Calculated properties

Q: What does PBEsol+D3(BJ) give for MgCdHg3S5 (space group #160) (-4.5% biaxial (10-10) strain at constant perpendicular cell length)?
A: The computed E_g is 0.5 eV.

Q: What does rev-vdW-DF2 give for HfPt2S5Se (space group #156) (remark: doubtful: the gap is so narrow that the bands may be crossed or inverted)?
A: The computed E_g is 0.1 eV.

Q: What does optB86b-vdW give for cubic TaC (+1.6% biaxial (110) strain at constant perpendicular cell length)?
A: The computed E_g is 0.0 eV.

Q: What does r2SCAN+SOC give for Cu2HgPbTe4 (space group #121)?
A: The computed E_g is 0.0 eV.

Task: estimate the DFT (LDA) result for Sc2Se3 (space group #71) (uniaxially strained by +1% along [010], zero transverse strain).
Answer: computed E_g 0.6 eV
In the lab, unstrained Sc2Se3 (Fddd) shows a band gap of 2.13 eV.

Q: What does DD-r2SCANH give for β-PtO2 (space group Pnnm) (-1.5% uniaxial strain along [001])?
A: The computed E_g is 1.2 eV.
Experiment gives PtO2 (P-3m1) a band gap of 1.3 eV (film, optical).

Task: estimate the HISS result for Ca2SnO4 (space group Pbam).
Answer: computed E_g 5.5 eV
Measurements on it find a band gap of 5.05 eV.

Q: What does DFT-HSE06 give for Nb3VP4 (space group #156)?
A: The computed E_g is 0.0 eV.

Task: estimate the PBEsol+U result for CsOsF6 (space group #166).
Answer: computed E_g 1.2 eV

Q: What does DFT-PBEsol give for KN3 (space group R-3m)?
A: The computed E_g is 4.3 eV.

Q: What does HSE06+D3(BJ) give for TaSnSSe3 (space group #156) ([11-20]–[1-100] shear strain: +1.5%)?
A: The computed E_g is 0.0 eV.

Task: estimate the DFT-HSE06 result for In4BP5 (space group #160) (using the Ga4BP5 cell parameters) (remark: doubtful).
Answer: computed E_g 0.4 eV

Task: estimate the DFT-PBEsol result for AgBiOSe (space group #129) (ε_biax = -1.5% in the (110) plane).
Answer: computed E_g 0.3 eV
When unstrained AgBiOSe (P4/nmm) is measured, the band gap is 0.95 eV (powder, diffuse reflectance).

Task: estimate the HSEsol result for Ni4Au (space group #166) (at 6 GPa) (remark: doubtful: the cell isn't fully relaxed).
Answer: computed E_g 0.0 eV

Q: What does DSH give for Ga3Al2Sb5 (space group I-4m2)?
A: The computed E_g is 1.2 eV.
Experiment gives Al0.4Ga0.6Sb (alloy, F-43m) a band gap of 1.16 eV (300 K, cast ingot, p-type 8.6e17 to 2.8e18 cm-3, optical).

Task: estimate the DFT-PBEsol result for CaSn2Bi (space group #123).
Answer: computed E_g 0.0 eV